Calculated properties

[DFT-LDA] Ca3Mn2O7 (Cmcm), -3.6% biaxial strain in the (001) plane, other dimensions held (remark: doubtful: the gap is so narrow that the bands may be inverted): harmonic average of the effective mass of holes over crystal directions = 2.088 mₑ
[DFT (r2SCAN)] ordered InSe0.5S0.5, 2D sheet, both in-plane lattice constants changed by +2.4%: strain energy Es = 9.043 meV/atom, mean in-plane stress (σxx + σyy)/2 (negative in compression) = 1.729 N/m
[LDA (VWN)] Pb3SSe2 (P-3m1): DOS near EF (about ±0.2 eV) = 0.324 states/eV per atom
[PET-OMat-S (machine-learned potential)] CuCoSeTe (R3m): VRH shear modulus G = 20.14 GPa, Hill-averaged Young's modulus = 55.92 GPa, elastic constant C11 = 121.3 GPa, elastic constant C12 = 65.73 GPa, elastic constant C13 = 70.68 GPa, elastic constant C33 = 97.30 GPa
[DFT (PBEsol)] ordered Mg0.5Zn0.5Al2O4 (F-43m), (111) biaxial strain, ε = +0.75%: harmonic average of the effective mass of holes over crystal directions = 1.047 mₑ, strain energy Es = 1.250 meV/atom, average in-plane stress (σxx + σyy)/2 (tensile > 0) = 3.148 GPa
[PET-OMAD-S (machine-learned potential)] GeSe, sheet, -1% biaxial strain in its plane: strain energy Es = 1.721 meV/atom, mean in-plane stress (σxx + σyy)/2 (negative in compression) = -0.696 N/m
[SevenNet-0 (machine-learned potential)] CaAgOF (P4/nmm) (remark: without LO-TO splitting): highest-frequency Γ mode without LO–TO splitting = 429 cm^-1
[PET-MAD-S 1.6 (machine-learned potential)] α-NaVO3 (C2/c), +1% biaxial strain in the (001) plane: strain energy Es = 0.525 meV/atom, average in-plane stress (σxx + σyy)/2 (tensile > 0) = 0.573 GPa
[rev-vdW-DF2] CdZnSeTe (Pmm2), -2% biaxial strain in the (001) plane: atomic volume = 29.1 Å^3/atom
[DFT (PBEsol)] ordered Mg0.5Zn0.5O (P-4m2): VRH shear modulus G = 42.38 GPa, Hill-averaged Young's modulus = 114.9 GPa, elastic constant C11 = 214.3 GPa, elastic constant C12 = 71.35 GPa, elastic constant C13 = 119.4 GPa
[DFT (PBEsol)] LiAgCSe3 (Cc), at 6 GPa: atomic volume = 18.0 Å^3/atom
[MACE-MPA-0 (machine-learned potential)] KF (Fm-3m), +0.8% biaxial strain in the (001) plane (remark: without LO-TO splitting): highest-frequency Γ mode without LO–TO splitting = 171 cm^-1; vs experiment: unstrained KF (Fm-3m): highest zone-centre phonon = 185.8 cm⁻¹
[hybrid DFT (HSE06)] ZrPtS2Se2, sheet, on the lattice of ZrSnS2Se2: calculated Eg (direct) = 1.558 eV
[DFT (r2SCAN)] B2 CoAl (Pm-3m): DOS near EF (about ±0.2 eV) = 0.379 states/eV per atom, Fermi-surface average of vF = 3.153 10⁵ m/s
[r2SCAN+rVV10] ordered Hg0.2Mg0.8S (R3m) (remark: doubtful: it includes the strain energy of another functional's geometry): formation energy = -1.39 eV/atom
[DFT (r2SCAN)] cadmium iodide (CdI2), 2D sheet (remark: doubtful: it includes the strain energy of another functional's geometry): formation energy = -0.87 eV/atom
[DFT (r2SCAN)] NaNbO3 (Pm-3m): calculated Eg (direct) = 2.883 eV; vs experiment: NaNbO3 (Pbcm): smallest direct gap = 4.45 eV (295 K, spectroscopic ellipsometry)
[MACE-MPA-0 (machine-learned potential)] PtAu (R-3m): atomic volume = 16.7 Å^3/atom
[DFT (r2SCAN)] Pb2ZrSnO6 (Pmm2), +1.5% uniaxial strain parallel to [100]: conduction-band effective mass = 0.35 mₑ
[MACE-MPA-0 (machine-learned potential)] PbTi2SnS6 (P4/mmm) (remark: without LO-TO splitting): highest-frequency Γ mode without LO–TO splitting = 394 cm^-1
[DFT-LDA] GeBiSbS4, 2D sheet, both in-plane lattice constants changed by +1.6%: mean nearest-neighbour distance = 2.654 Å, vertical height h between the lowest and highest atoms = 9.648 Å, minimum first-shell coordination distance d_min of S = 2.495 Å, longest S bond length in the first coordination shell = 2.982 Å
[PBE+D3(BJ)] Al2SeS (P21/m) (remark: without LO-TO splitting): highest-frequency Γ mode without LO–TO splitting = 474 cm^-1
[rSCAN] pyrite-type CdSe2: atomic volume = 24.9 Å^3/atom
[DFT (PBE)] Pb2Si3C5 (Cm): formation energy = 0.55 eV/atom